Computed values

Cl3 Cs1 V1 (space group #194), +1.5% (0001) biaxial strain, out-of-plane dimension fixed
functional: M06-SX
remark: doubtful: the run may have ended in a false, metastable or unconverged electronic or spin state
largest spin moment on one atom: 2.285 μB
experiment: unstrained Cl3 Cs1 V1 (CsNiCl3 type, P63/mmc): ordered moment 1.97 μB (for V)

Fe1 O4 Sb1 (space group #109), FM spin arrangement
functional: HSE06 hybrid DFT
largest spin moment on one atom: 2.857 μB

Cr1 P1 Ru1 (space group #62), external pressure of 7.5 GPa
functional: BLYP
largest spin moment on one atom: 2.397 μB

Mg3ZnV2O8 (space group R-3m), +2.4% uniaxial strain along [0001]
functional: DFT (PBEsol)
largest spin moment on one atom: 0.966 μB
energy relative to the unstrained cell: 3.790 meV/atom
uniaxial stress, positive in tension: 5.176 GPa

F6 Ni1 Sn2 (space group #147), antiferromagnetic order between adjacent (10-11) planes
functional: rVV10
largest spin moment on one atom: 1.674 μB
energy relative to the ferromagnetic start: 0.02 meV per Ni atom

Lu4Sc2RhO12 (space group P1)
functional: HSE06 hybrid DFT
largest spin moment on one atom: 1.469 μB

Ba1 Cr1 S2 (space group #129), under biaxial strain of +3% in the (001) plane
functional: HSE06 hybrid DFT
largest spin moment on one atom: 3.565 μB

VPt2S6 (space group P-3m1)
functional: HSEsol
largest spin moment on one atom: 1.260 μB

Ba6Ni5O15 (space group R32), at 6 GPa
functional: HSE06 hybrid DFT
largest spin moment on one atom: 1.690 μB

RuInO4 (space group P21/c), +3% biaxial strain in the (001) plane, other dimensions held
functional: HSE06 hybrid DFT
largest spin moment on one atom: 2.130 μB

Li2 Mn1 Sc1 Se4 (space group #10)
functional: HSE06 hybrid DFT
largest spin moment on one atom: 4.233 μB

double perovskite Ba2MnWO6 (space group Fm-3m)
functional: MS2
remark: not the ground state
largest spin moment on one atom: 4.471 μB
experiment: ordered moment 4.5 μB (for Mn, give or take 0.1, at 2 K, by neutron diffraction, on a powder)